orthorhombic YNiSi$_3$ (Cmmm, No. 65)
functional: hybrid DFT (HSE06)
Debye temp.: 586 K
experimental value: Debye temperature 466 K (orthorhombic Cmmm, single crystal, calorimetric, thermal relaxation calorimetry)